carbon dioxide (I4̄m2) | PBEsol | volume 8.0 Å³/atom [lab value: CO2 (Pa-3): volume 14.82 Å³/atom (150 K, diffraction)]
MgSc2CSn (P4/mmm) | HSE06 | volume 18.0 Å³/atom
Co₃NiSi₈ (Pm3̄m), +4.5% biaxial strain in the (110) plane | r²SCAN+rVV10 | volume 13.1 Å³/atom
MgSc₂Sn (P4/mmm) | r2SCAN | volume 22.2 Å³/atom
Sc₂S₂Se (Immm), -1% uniaxial strain along [001] | r2SCAN | volume 22.7 Å³/atom
K2NiF4-type barium orthostannate, +1.6% biaxial strain in the (001) plane | optB88-vdW | volume 17.6 Å³/atom [lab value: unstrained Ba2SnO4 (I4/mmm): volume 16.17 Å³/atom (diffraction)]
PbGeTe₄ (I422), +1% biaxial strain in the (001) plane | OFR2 | volume 30.3 Å³/atom
Ge₅Sn (Imm2) | PBEsol | volume 24.7 Å³/atom
Y₂Ni₂Te (P6̄m2), +2% biaxial strain in the (0001) plane | HSEsol+SOC | volume 22.1 Å³/atom
CaCd₇O₈ (P3m1) | PBEsol | volume 16.2 Å³/atom
pyrochlore Lu₂V₂O₇ (Fd3̄m), -2.4% uniaxial strain along [110] | PBEsol | volume 10.8 Å³/atom
rock-salt niobium carbide (Fm3̄m), +0.75% uniaxial strain along [111] | r2SCAN | volume 11.3 Å³/atom [lab value: unstrained NbC (Fm-3m): volume 11.16 Å³/atom (diffraction)]
ordered In₀.₂₅Ga₁.₂₅Al₀.₅O₃ (P1) | MACE-MPA-0 (machine-learned potential) | volume 10.3 Å³/atom
copper gallium diselenide (P4₂/m) | PBEsol | volume 26.1 Å³/atom [lab value: CuGaSe2 (I-42d): volume 21.76 Å³/atom (293 K, diffraction)]
cubic BaCl2 (Fm-3m) | r2SCAN | volume 32.9 Å³/atom [lab value: volume 32.95 Å³/atom (diffraction)]
FrCsAgTlCl₆ (F4̄3m) | PBEsol+SOC | volume 28.9 Å³/atom
Li₂HfI₆ (P3̄1m) | LDA | volume 31.0 Å³/atom
Ta2CrIr (P4/mmm), -3.6% biaxial strain in the (001) plane | LDA | volume 14.4 Å³/atom
Ni3Ge (P63/mmc) | PBEsol | volume 11.0 Å³/atom
BaSb₂Al₂O₇ (R32) | r2SCAN | volume 17.2 Å³/atom
ZnLa₂SiO₆ (R3̄) | MACE-MPA-0 (machine-learned potential) | volume 11.6 Å³/atom
zirconium disulfide (P6₃mc), +1% uniaxial strain along [11-20] | PET-OMat-S+D3(BJ) (machine-learned potential) | volume 22.2 Å³/atom
B2 MgLa (Pm-3m) | BEEF-vdW | volume 31.4 Å³/atom [lab value: volume 31.17 Å³/atom (diffraction)]
SrRuTeO₆ (P312), -1.6% uniaxial strain along [0001] | BEEF-vdW | volume 14.6 Å³/atom